compound & symmetry & system & functional & remark & result & measured \\
\hline
anti-CdCl2-type dicesium oxide & - & -1% equibiaxial strain in (0001) & PET-OMat-S (machine-learned potential) & - & volume 35.8 Å³ per atom & unstrained Cs2O (R-3m): volume 33.10 Å³/atom (diffraction) \\
TaNiAl$_2$ & No. 139 & at 4.5 GPa & r2SCAN & - & density of states within about 0.2 eV of the Fermi level 0.742 states/eV per atom; mean Fermi velocity 2.878 10⁵ m/s & - \\
ordered Sb$_2$Se$_{1.5}$S$_{1.5}$ & No. 31 & (010) in-plane biaxial strain of -2.4%, no out-of-plane cell relaxation & PBE+D3(BJ) & - & mean distance to the nearest neighbour 2.610 Å; shortest distance from Se to its first shell of neighbours 2.649 Å; longest distance from Se to its first shell of neighbours 2.980 Å & - \\
MnO2 & P42nm & at 12 GPa & PBE & - & net magnetic moment 0.00 μB per atom & - \\
RbBiO$_2$ & No. 15 & - & MACE-MPA-0 (machine-learned potential) & - & formation energy -1.49 eV per atom & - \\
sodium bismuth disulfide & No. 123 & - & PBE+D3(BJ) & - & volume 22.3 Å³ per atom & - \\
ZrSnSe$_4$ & - & nanosheet, biaxial in-plane strain ε = +3% & HSE06 & - & calculated smallest direct gap 0.794 eV & - \\
SiSSe & No. 156 & - & LDA & - & elastic constant C13 11.22 GPa; elastic constant C33 33.19 GPa; elastic constant C44 11.35 GPa; Poisson's ratio (Hill average) 0.220 & - \\
La$_4$Mn$_3$FeSi$_4$ & No. 25 & - & PET-OMat-S (machine-learned potential) & - & lowest optical phonon at the zone centre (negative if imaginary) 72.71 cm⁻¹ & - \\
InScO$_3$ & No. 161 & - & PBEsol & - & hole mass (harmonic mean over directions) 1.798 m_e & - \\
Ga3Al2Sb4As & R3m & - & r2SCAN+SOC & doubtful: it includes the strain energy of another functional's geometry & formation energy -0.27 eV per atom & - \\
InGaPSb & Pmm2 & -0.8% biaxial strain in the (001) plane & CHGNet 0.3.0 (machine-learned potential) & doubtful: it relaxed to a cell whose proportions differ from the given one's by over 8%; without LO-TO splitting & highest zone-center phonon frequency 221 cm⁻¹ & - \\
SrCuMnF$_6$ & No. 163 & - & PBE+U & - & net magnetic moment 0.44 μB per atom & - \\
SSb$_2$SeTe & R3m, #160 & under biaxial strain of +0.75% in the (0001) plane & PBE+D3(BJ) & doubtful & static dielectric constant 134.8 & - \\
ScAl$_3$C$_3$ & No. 194 & uniaxially strained by +0.5% along [0001] & PBEsol & without LO-TO splitting & highest zone-center phonon frequency 789 cm⁻¹ & - \\
willemite-II trisilicon tetranitride & - & - & PBEsol & - & volume 9.6 Å³ per atom & Si3N4 (P63/m): volume 10.39 Å³/atom (200 K, diffraction) \\